Calculated properties

r2SCAN+U+rVV10 run on TiIBr2 (space group Amm2, #38) finished: atomic volume = 32.2 A^3/atom
r²SCAN run on NpCoGe (space group P-1, #2) finished: atomic volume = 18.9 A^3/atom
r²SCAN run on SrLa2YRu (space group P4/mmm, #123) finished: atomic volume = 35.9 A^3/atom
r²SCAN run on SrCa2Si3O9 (space group P-1, #2) finished: atomic volume = 12.8 A^3/atom
r²SCAN run on Na2Au2Zn (space group Immm, #71) finished: atomic volume = 21.5 A^3/atom
r²SCAN run on Ca5Au2Bi (space group I4/mcm) finished: atomic volume = 29.5 A^3/atom
r2SCAN+rVV10 run on C7H5ClN4 (space group P-1, #2) finished: atomic volume = 10.9 A^3/atom; vs lab value: volume 11.77 Å³/atom (296 K, diffraction)
r²SCAN run on K2NpTiO6 (space group Fm-3m) finished: atomic volume = 13.2 A^3/atom
r²SCAN run on Pb2CoPuO8 (space group P2/m, #10) finished: atomic volume = 12.9 A^3/atom
r²SCAN run on Sc2CuSe (space group Cmcm) finished: atomic volume = 19.1 A^3/atom
r²SCAN run on La3CmO7 (space group Cmcm, #63) finished: atomic volume = 16.1 A^3/atom
r²SCAN run on Ti3MoGa (space group C2/m, #12) finished: atomic volume = 16.1 A^3/atom
r²SCAN run on SrNi2Cu3 (space group Cmcm) finished: atomic volume = 15.7 A^3/atom
r2SCAN+rVV10 run on Tl2PoBr6 (space group P21/c, #14) finished: atomic volume = 33.6 A^3/atom
r²SCAN run on Sr2LaPaO6 (space group P21/c) finished: atomic volume = 16.6 A^3/atom
r²SCAN run on Na2CrTi2S6 (space group C2/m, #12) finished: atomic volume = 19.6 A^3/atom
r2SCAN+U run on BaMoF5 (space group P212121, #19) finished: atomic volume = 14.8 A^3/atom
r²SCAN run on Li3Ce2ZrSe6 (space group C2/m, #12) finished: atomic volume = 23.9 A^3/atom
r²SCAN run on Sc2IrPt3Sn4 (space group P-4m2) finished: atomic volume = 20.6 A^3/atom
r²SCAN run on Hf2V2C3 (space group C2/m, #12) finished: atomic volume = 12.1 A^3/atom
r²SCAN run on Na3CeSc2S6 (space group C2/m, #12) finished: atomic volume = 21.7 A^3/atom
r2SCAN+rVV10 run on C14H12F3NO4 (space group P-1, #2) finished: atomic volume = 9.7 A^3/atom
r2SCAN+rVV10 run on Cs2RbAu3Bi2 (space group R-3m, #166) finished: atomic volume = 36.1 A^3/atom
r²SCAN run on Ca2MgPt3Ge4 (space group P-4m2, #115) finished: atomic volume = 19.2 A^3/atom
r²SCAN run on Zr5Ti5Ge6 (space group Amm2, #38) finished: atomic volume = 17.8 A^3/atom
r²SCAN run on ScZnIn2 (space group Cmcm, #63) finished: atomic volume = 20.5 A^3/atom
r²SCAN run on V7Co6 (space group R-3m, #166) finished: atomic volume = 11.7 A^3/atom
r2SCAN+rVV10 run on Pb2MgSnCl8 (space group P2/m, #10) finished: atomic volume = 28.4 A^3/atom
r²SCAN run on BaAg3Zn2 (space group Cmcm, #63) finished: atomic volume = 21.9 A^3/atom
r²SCAN run on La3PtGe3 (space group C2/m, #12) finished: atomic volume = 25.3 A^3/atom
r²SCAN run on Ba2Pd4Sn3Sb (space group P-4m2, #115) finished: atomic volume = 24.6 A^3/atom
r²SCAN run on Yb2Cu(SO4)2(TeO3)2 (space group P-1) finished: atomic volume = 14.1 A^3/atom; vs lab value: volume 13.93 Å³/atom (100 K, diffraction)